DFT results

## Sb1 Sc1 Te1 (P4/nmm)
DFT (r2SCAN) results
E_f: -0.98 eV/atom

## Hf2CN (Pmm2)
PET-OMat-S (machine-learned potential) results
E_f: -1.47 eV/atom

## ordered AgBa0.5Sr0.25Ca0.25Bi (C2/m)
hybrid DFT (HSE06) results
E_f: -0.74 eV/atom

## Ca2 Nb2 O7 (C2/m)
DFT (r2SCAN) results
E_f: -3.22 eV/atom
expt.: Ca2 Nb2 O7 (P21): formation enthalpy = -3346 kJ/mol, or -3.153 eV/atom (298.15 K)

## Nb3 S4 Se2 (P3m1)
DFT-LDA results
remark: doubtful: it includes the strain energy of another functional's geometry
E_f: -1.11 eV/atom

## Pd3 S3 Se1 Te2 (P3m1)
HSE06+D3(BJ) results
remark: doubtful: it includes the strain energy of another functional's geometry
E_f: -0.30 eV/atom

## VPdPt (Fddd)
DFT (PBEsol) results
E_f: -0.46 eV/atom

## Ga3B3P2Sb4 (Cm)
DFT (PBEsol) results
E_f: 0.08 eV/atom

## Co2 Ge3 Ni5 Si1 (P3m1)
MACE-MPA-0 (machine-learned potential) results
E_f: -0.24 eV/atom

## O3 Pb1 Ru1 (P6_3/mmc)
SevenNet-l3i5 (machine-learned potential) results
E_f: -0.92 eV/atom

## Al1 Cu2 Sc1 Se4 (Aem2)
DFT (PBEsol) results
E_f: -0.73 eV/atom

## Fe3Ge5Se2Te6 (Cm)
DFT (PBEsol) results
E_f: 0.03 eV/atom

## Se6 Te1 Ti2 (C2/m)
rev-vdW-DF2 results
E_f: -0.73 eV/atom

## Bi1 Cu1 S2 (R-3m)
DFT (PBEsol) results
E_f: -0.22 eV/atom
expt.: Bi1 Cu1 S2 (Pnma): formation enthalpy = -138.2 kJ/mol (298 K, EMF)

## Cu1 Ni6 Ti5 (Immm)
hybrid DFT (HSE06) results
E_f: -0.30 eV/atom

## Ba1 O6 Sr5 (C2/m)
hybrid DFT (HSE06) results
E_f: -2.75 eV/atom